Dy3Ni6Al2 (Im-3m): theory against experiment

Volume. Calculations give 15.99 Å³/atom with GGA-PBE and 15.74 Å³/atom with r²SCAN. In the lab it is 16.12 Å³/atom (diffraction).

Lattice constant a. Calculations give 8.894 Å with GGA-PBE. Measurements give 8.918 Å (diffraction).